Simulation summary

WC gives tetragonal Au3Pt [P4/mmm] an electronic density of states near the Fermi level (within about 0.2 eV) of 0.424 states/eV per atom and an average electron speed at the Fermi level of 7.446 10⁵ m/s.
DFT-HSE06 gives tetragonal ZnPtC4N4 [P4_2/mcm] a lattice parameter a of 5.444 Å, a lattice parameter c of 13.28 Å, a density of 3.077 g/cm^3 and an average distance from each atom to its closest neighbor of 1.315 Å. When it is measured, a = 5.359, c = 13.455 Å (single crystal, 291 K, single-crystal X-ray diffraction).
PET-OMAD-S (machine-learned potential) predicts that Cu2InScO4 [P2/m] has a κl,avg (300 K) of 8.769 W/m·K and an isotropic average of the lattice thermal conductivity tensor at 300 K in the absence of isotopic disorder of 8.846 W/m·K.
DFT-PBEsol predicts that IrRh2Zn [I4/mmm] has a wavenumber of the lowest-lying optical phonon at the Brillouin zone centre (negative if imaginary) of 152.7 1/cm, a basal-plane resistivity due to electron-phonon scattering at 300 K of 9.488 μΩ·cm, a phonon resistivity ρph parallel to c at T = 300 K of 16.48 μΩ·cm, an electron-phonon interaction constant lambda of 0.223 and an electron mean free path at 300 K of 10.37 nm.
r²SCAN+D3(BJ)-ATM gives trigonal Al3Ga2InAs6 [P3m1] (+1.5% (0001) biaxial strain) an atomic volume of 24.0 Å³ per atom.
DFT-HSE06 predicts that rhombohedral Si5C2Ge3 [R3m] (under 6 GPa pressure) has a calculated Eg of 0.00 eV.
DFT-PBEsol predicts that Mg2B [P-3m1] has a ρ(300 K) of 6.1 μΩ·cm.
DFT-r2SCAN predicts that Zn2SSe [I-42d] has a wavenumber of the lowest-lying optical phonon at the Brillouin zone centre (negative if imaginary) of 79.75 1/cm.
HISS+SOC gives trigonal Al6P2AsSb3 [P3m1] an effective mass of electrons of 0.36 m_0.
DFT-PBEsol gives Li2GeS3 [Cc] a θD from the mean sound velocity of 298.1 K.
DFT-r2SCAN predicts that tetragonal K2TeBr4I2 [I4/m] (-1.5% (001) biaxial strain) has an atomic volume of 36.7 Å³ per atom.
DFT-PBEsol predicts that CdGeP2 chalcopyrite has an atomic volume of 22.2 Å³ per atom. In the lab, it shows a volume of 22.15 Å³/atom (diffraction).
WC predicts that monoclinic KNO2 [Cm] (remark: doubtful: it includes the strain energy of another functional's geometry) has a ΔEf of -0.96 eV per atom. When it is measured, the formation enthalpy is -370.2 kJ/mol (monoclinic, 298 K).
DFT-r2SCAN gives orthorhombic GaNi2Y2 [Immm] (+0.75% (001) biaxial strain) a first-shell Ni bond distance (max.) of 2.953 Å and a relative change in the (001) interplanar spacing of -0.794 %.
PET-OMAD-S+D3(BJ) (machine-learned potential) predicts that Mg2CdZnS4 [I-42m] has a Hill shear modulus of 18.98 GPa, an E_VRH of 51.95 GPa, a single-crystal elastic constant C11 of 81.13 GPa, a single-crystal elastic constant C12 of 59.66 GPa, a single-crystal elastic constant C13 of 58.14 GPa and a single-crystal elastic constant C33 of 78.06 GPa.
DFT-HSE06 predicts that tetragonal In2AgPSe2 [I-4m2] has an atomic volume of 27.4 Å³ per atom.
DFT-PBEsol predicts that NbNi2Ga [Fm-3m] (on the lattice of VNi2Ga) has a total magnetic moment per atom of 0.00 μ_B/atom.
rigid-ion Morse (force field) gives orthorhombic Sn2Ba3O7 [Cmmm] (+2% (001) biaxial strain) an elastic strain energy of 7.437 meV atom⁻¹ and a mean in-plane stress σ∥ (positive = tensile) of 3.766 GPa.
M08-SO gives trigonal TlMgO6I [P312] a calculated Eg of 4.90 eV.
DFT-PBEsol gives CaLa3Pd2Zn4 [C2] a compression modulus of 66 GPa.
optB88-vdW predicts that BiSnSbTe4 [R3m] has an effective mass of electrons of 0.14 m_0.
DFT (LDA) gives monoclinic LiTa2 [P2_1/m] (under 10 GPa pressure) an atomic volume of 15.1 Å³ per atom.
DFT-r2SCAN gives orthorhombic KTe [Pbam] ((001)-plane biaxial strain: -2.4%, cell clamped out of plane) a calculated Eg of 1.10 eV.
DFT-r2SCAN gives tetragonal GaAu2Ti3 [P4/mmm] a ρ(300 K) of 28.2 μΩ·cm.